With DFT (r2SCAN), we obtain for CeN [P6<sub>3</sub>mc] a volume of 19.7 Å^3/atom. Experiment gives CeN (Fm-3m) a volume of 15.73 Å³/atom (diffraction).

Calculations on MgVSiO4 [Imma] with r2SCANh yield a largest atomic magnetic moment of 2.13 Bohr magnetons, a net magnetization of 0.00 T and an energetic preference for ferromagnetism over the lowest-lying alternative ordering of -262 meV per magnetic atom.

Calculations on Be<sub>3</sub>HfNiPt [P2<sub>1</sub>3] (temperature: 300) with DFT (r2SCAN) yield a r2SCAN BTE lattice thermal conductivity along c at 300 K of 10.22 W/mK.

With r2SCAN, harmonic, we obtain for CO<sub>2</sub> [I-42d] a lowest zone-center optical phonon frequency from r2SCAN (imaginary modes shown as negative) of 359 cm^-1, a highest optical phonon frequency at the Gamma point calculated with r2SCAN without LO/TO splitting of 1111 cm^-1, a lowest wavenumber of the cell-doubling phonons calculated with r2SCAN (negative if imaginary) of 175 cm^-1, a r2SCAN imaginary soft-mode frequency (most negative value, 0 if none) of 0 cm^-1, an ω<sub>max</sub> (r2SCAN) of 1279 cm^-1 and a mean vibrational frequency from the r²SCAN functional of 739 cm^-1. In the lab, CO2 (alpha-CO2 (cubic), Pa-3) shows a highest zone-centre phonon of 2344 cm⁻¹ (film, 65 K, infrared transmission spectroscopy).

With r2SCAN with the gap of HSE06, with independent particles, we obtain for Mg<sub>5</sub>N<sub>8</sub>Ta<sub>2</sub>Zr [P1] a k (film, λ = 193 nm) of 1.26 and an index of refraction of the film at 193 nm of 2.14.

With DFT (r2SCAN), we obtain for Mg<sub>3</sub>NNa<sub>5</sub>Sb [P4mm] (wavelength: 800, thickness: 10) a minimum ħω_p over polarizations of 0.92 eV, a middle principal plasma frequency normalised by the highest of 1, a R at 800 nm of 82 %, a plasmonic FOM (−Re ε/Im ε) at 800 nm of 3.60, a CIELAB lightness of 61 and an a* (CIE 1976 L*a*b*) of 7.

With Boltzmann transport in two models of scattering (r2SCAN's bands fitted to HSE06's, with spin-orbit coupling), we obtain for CoGeTe [P21/c] a two-signed Seebeck coefficient at 600 K of 15 μV/K.

Calculations on O<sub>2</sub>Rh [P4<sub>2</sub>/mnm] with DFT (r2SCAN) yield an enthalpy of formation of -0.97 eV atom⁻¹. Measurements on it find a formation enthalpy of -245 kJ/mol, or -0.846 eV per atom (extrapolated from measurements at 850 to 1,050 K, at 298 K, from a solid-state electrochemical cell's emf).

Calculations on mullite-type Bi<sub>2</sub>Ga<sub>4</sub>O<sub>9</sub> with DFT (r2SCAN) yield a rigidity modulus of 57 GPa and an E of 145 GPa.

Calculations on H<sub>4</sub>MgSr [Cmc2<sub>1</sub>] with r2SCAN+rVV10 yield an orientation-averaged dn/dp of 10.33 10⁻³ per GPa, a highest photoelastic stress coefficient of 8.06 per TPa, a highest AO figure of merit for longitudinal acoustic waves of 6.60 10⁻¹⁵ s³/kg and a max. Brillouin FOM (n⁷p²/ρv) of 326.6 10⁻⁹ m² s/kg.

Calculations on Cu<sub>4</sub>S<sub>3</sub>Tl [P4/mmm] with DFT (r2SCAN) yield a volume of 17.5 Å^3/atom.

With hybrid DFT (HSE06), we obtain for Mg2ZnV2O8 [I-4] (temperature: 300) a κ<sub>ph</sub> at 300 K along the most thermally conductive direction, from the BTE at the HSE06 level of 1.50 W/mK, a mean phonon thermal conductivity κ<sub>ph</sub> at 300 K for isotopically pure material (Boltzmann transport, HSE06) of 1.31 W/mK, a four-phonon scattering fraction for heat-carrying phonons at 300 K (BTE, HSE06) of 18.1 %, a HSE06 BTE mean free path Λ<sub>50</sub> at 50% thermal conductivity accumulation at 300 K of 1.7 nm, a BTE-calculated a-axis lattice thermal conductivity κ<sub>L</sub> at T = 300 K at the HSE06 level of 1.50 W/mK and a lattice thermal conductivity along the b axis at 300 K from the Boltzmann transport equation with HSE06 of 1.50 W/mK.

With hybrid DFT (HSE06), we obtain for WS2 [Pnnm] a theoretical band gap of 0.00 eV. Experimentally, WS2 (P63/mmc) has a band gap of 1.4 eV (bulk, indirect).

Calculations on K2U3O9 [P-3m1] with DFT (r2SCAN) yield an enthalpy of formation of -3.21 eV atom⁻¹.

With Boltzmann equation in r2SCAN+rVV10, we obtain for AgAuSe<sub>3</sub>Si [P2<sub>1</sub>/c] a coherence fraction κ<sub>C</sub>/(κ<sub>P</sub> + κ<sub>C</sub>) at 300 K from r2SCAN BTE calculations of 28.53 %, a lattice thermal conductivity anisotropy ratio κ<sub>max</sub>/κ<sub>min</sub> at 300 K (BTE, r2SCAN) of 1.79, a lattice thermal conductivity along the least conductive direction at 300 K (BTE, r2SCAN) of 0.37 W/mK, a r2SCAN BTE mode-averaged phonon linewidth normalized by frequency at 300 K of 4.35 % and a r2SCAN BTE lattice thermal conductivity at 300 K, averaged over x, y and z of 0.49 W/mK.

Calculations on AgAuGaInTe<sub>4</sub> [I-4] with HSE06+D3 yield an enthalpy of formation of -0.26 eV atom⁻¹.

Calculations on the (10-17) surface of PbSnS2 [R-3m] with DFT (r2SCAN) yield an ionisation energy of 4.51 eV.

Calculations on H-type La<sub>2</sub>O<sub>7</sub>Si<sub>2</sub> [P-1] with r2SCAN0 yield a volume of 13.1 Å^3/atom. Experimentally, it has a volume of 13.17 Å³/atom (diffraction).

Calculations on SSeSn [P-3m1] (temperature: 300, mass of: S, mass: 79.0) with Boltzmann equation in r2SCAN+rVV10, with S's mass set to 79 yield an average lattice thermal conductivity at 300 K (BTE, r2SCAN) with the atomic mass of one element changed of 7.27 W/mK, a phonon thermal conductivity κ<sub>ph</sub> in the highest-κ direction at 300 K, from the Boltzmann equation with r2SCAN and a modified mass for one element of 10.39 W/mK, a lattice thermal conductivity along the least conductive direction at 300 K (BTE, r2SCAN, one element's atomic mass modified) of 1.03 W/mK, a κ<sub>lat</sub> anisotropy ratio (max/min) at 300 K from the r2SCAN phonon BTE with mass substitution on a single element of 10.08, a mean phonon thermal conductivity of the isotopically pure crystal at 300 K from the Boltzmann transport equation in r2SCAN, with the mass of one element altered of 7.40 W/mK and an average frequency-normalised phonon broadening at 300 K from Boltzmann transport in r2SCAN with a modified mass for one element of 1.52 %.

Calculations on AlHg<sub>2</sub>KTe<sub>4</sub> [P3<sub>1</sub>21] (temperature: 200) with DFT (r2SCAN) yield a r2SCAN-BTE phonon thermal conductivity at 200 K, maximised over all directions of 0.44 W/mK, an isotopically pure average lattice thermal conductivity at 200 K (r2SCAN, BTE) of 0.37 W/mK, a relative weight of four-phonon processes in the scattering of heat-conducting phonons at 200 K (r2SCAN Boltzmann transport) of 14.0 %, a mean free path above which phonons carry half of the heat at 200 K (Boltzmann transport, r²SCAN) of 23.9 nm, a lattice thermal conductivity along the a axis at 200 K from the Boltzmann transport equation with r2SCAN of 0.44 W/mK and a κ<sub>L</sub> along b at 200 K (r2SCAN, phonon BTE) of 0.44 W/mK.

With DFT (r2SCAN), we obtain for AlLiN<sub>4</sub>SiW [R3m] (temperature: 300) an isotopically pure average lattice thermal conductivity at 300 K (r2SCAN, BTE) of 110.16 W/mK, a relative weight of four-phonon processes in the scattering of heat-conducting phonons at 300 K (r2SCAN Boltzmann transport) of 1.9 % and a mean free path above which phonons carry half of the heat at 300 K (Boltzmann transport, r²SCAN) of 139.7 nm.

Calculations on CsGa<sub>2</sub>SbTe<sub>2</sub> [P-4m2] with r2SCAN+rVV10 yield a mass density of 5.35 g cm⁻³, a signed distance to the hull of all other phases (positive above) of 51 meV atom⁻¹ and a cohesive energy E<sub>c</sub> of 3.06 eV atom⁻¹.

Calculations on Sc2NS [P63/mmc] with r2SCAN, from the Fermi surface yield an average plasma frequency of 3.83 eV.

Calculations on Mo3AlGe3Si2 [P1] with DFT (r2SCAN) yield an enthalpy of formation of -0.26 eV atom⁻¹.